Calculated properties

Compound  Space group  System  Method  Remark  Result  experiment
MoSSe  P-6m2  -  DFT-LDA  doubtful: it includes the strain energy of another functional's geometry  formation energy per atom -0.90 eV per atom  -
Cs2CaH2Cl2  P4/mmm  -  DFT-LDA  -  lowest q = 0 optical phonon frequency ν_opt (minus sign if imaginary) 37.45 cm⁻¹  -
TaSTe  P-6m2  on the lattice of ReSTe  PBE+D3(BJ)  -  mean NN distance 2.626 Å; average Ta-site bond length (6 nearest neighbors) 2.626 Å  -
tetragonal Ba₃O₂S  I4/mmm  -  SevenNet-0 (machine-learned potential)  -  formation energy per atom -2.29 eV per atom  -
orthorhombic Pb₄SnSeTe₄  Imm2  +2.4% uniaxial strain along [001]  GFN1-xTB (tight binding)  -  mean atomic volume 28.4 A^3/atom  -
PtPdSe4  P21/c  -  DFT (PBEsol)  -  shortest Pd–X distance (X in the first shell) 2.435 Å; longest Pd–neighbour distance in the first coordination sphere 2.448 Å  -
Sc6InN7  R-3m  +1.5% biaxial strain in the (0001) plane  DFT (PBEsol)  -  E_strain 7.188 meV/atom; avg. in-plane stress (+ = tension) 6.814 GPa  -
tetragonal Al₂AsSb  P4̄m2  +3% biaxial strain in the (001) plane  revPBE  -  hole effective mass (harmonic mean over directions) 0.141 m0; E_strain 13.11 meV/atom; avg. in-plane stress (+ = tension) 2.480 GPa  -
orthorhombic In₃PAs₂  Imm2  -  DFT (PBEsol)  -  lowest q = 0 optical phonon frequency ν_opt (minus sign if imaginary) 53.43 cm⁻¹  -
Sb₂Te₃  -  isolated sheet  revPBE  -  electron affinity (EA) 4.22 eV  -
tetragonal PtPb₄  P4/nbm  -  DFT (PBEsol)  -  a 6.715 Å; unit cell dimension c 5.885 Å; ρ_calc 12.81 g/cm^3; mean NN distance 2.897 Å; shortest Pb–X distance (X in the first shell) 2.897 Å; longest Pb–neighbour distance in the first coordination sphere 3.749 Å  a = 6.666, c = 5.978 Å (powder X-ray diffraction)
Mn2SiO4  Fd-3m  -  AM05  not the ground state  total magnetic moment per atom 1.39 μB/atom  -